Computed values

We ran PBE on AlCsS2 [I-42d, no. 122] and found that its theoretical band gap is 3.32 eV.

When BiBr2Ca [P-3m1, no. 164] is calculated with HSE06, the theoretical band gap is 0.41 eV.

When Cl13Cu2Rb3Sn2 [Pmm2, no. 25] is calculated with HSE06, the theoretical band gap is 1.17 eV.

When Cs3CoF6 [Fm-3m] is calculated with HSE06, the theoretical band gap is 5.49 eV.

When cubic Cs3AlF6 [Fm-3m] is calculated with HSE06, the theoretical band gap is 8.59 eV.

We ran r2SCAN on F3H2NZn2 [C2, no. 5] and found that its theoretical band gap is 3.89 eV.

We ran GW (G0W0 from r2SCAN) on zircon-type BO4Ta and found that its theoretical band gap is 5.62 eV.

We ran r2SCAN on Na2Tl3MnO4 [P1] and found that its theoretical band gap is 1.49 eV.

We ran DD-r2SCANH on NaO14S2V3 [R32, no. 155] and found that its theoretical band gap is 4.45 eV.

When PdBrF [P21] is calculated with HSE06, the theoretical band gap is 1.99 eV.

We ran r2SCAN on BLiSi [F-43m, no. 216] (spin-restricted) and found that its theoretical band gap is 1.23 eV.

When O6SbSr2Y [Fm-3m, no. 225] is calculated with r2SCANh, the theoretical band gap is 5.54 eV.

We ran HSE06 on Li3O4V [P-43m, no. 215] and found that its theoretical band gap is 6.19 eV. In the lab, Li3O4V (Pmn21) shows an optical gap of 3.87 eV (single crystal, UV-visible transmission edge).

When montebrasite (AlHLiO5P) is calculated with DD-r2SCANH, the theoretical band gap is 10.36 eV.

When Be2PdPt [P4/mmm, no. 123] is calculated with r2SCAN, the theoretical band gap is 0.00 eV.

When NaLuSe2 [R-3m] is calculated with HSE06, the theoretical band gap is 2.76 eV.

When LiNa5Sb2 [P-6m2, no. 187] is calculated with DD-RSH-CAM with spin-orbit coupling, the theoretical band gap is 1.30 eV.

When InMoO6Sr2 [P21/c, no. 14] is calculated with r2SCAN+U, the theoretical band gap is 1.18 eV.

When Li2TiF6 [P42/mnm] is calculated with r2SCAN+U, the theoretical band gap is 5.22 eV.

We ran r2SCAN on V3O7 [P63/m] and found that its theoretical band gap is 0.00 eV.

When EuMgZn [Pnma, no. 62] is calculated with PBE, the theoretical band gap is 0.00 eV.

When AsCaFeO5 [C2/c, no. 15] is calculated with HSE06, the theoretical band gap is 3.43 eV.

When AlAsO6Pb2 [Pmn21, no. 31] is calculated with HSE06, the theoretical band gap is 4.08 eV.

We ran r2SCAN on LiSrZr2F11 [C2/m] and found that its theoretical band gap is 6.92 eV.

When B2Fe3Zn [C2/m, no. 12] is calculated with r2SCAN, the theoretical band gap is 0.00 eV.

When BaC2O6Pb [Pmn21, no. 31] is calculated with HSE06, the theoretical band gap is 5.46 eV.

When BeSiTh [P63/mmc, no. 194] is calculated with PBE, the theoretical band gap is 0.00 eV.

When magnesite (CMgO3) is calculated with DD-RSH-CAM, the theoretical band gap is 10.15 eV.

When Cs2F5Tl [P4/mmm, no. 123] is calculated with HSE06, the theoretical band gap is 5.13 eV.

When Br5RbTl4 [P4/mmm, no. 123] (start: r²SCAN) is calculated with GW (G0W0 from r2SCAN), the theoretical band gap is 3.64 eV.

When Li2BaF4 [I-42d] is calculated with r2SCAN, the theoretical band gap is 7.37 eV.

When monoclinic Ag2CO3 is calculated with HSE06, the theoretical band gap is 1.88 eV. As measured, it has a band gap of 2.5 eV (monoclinic).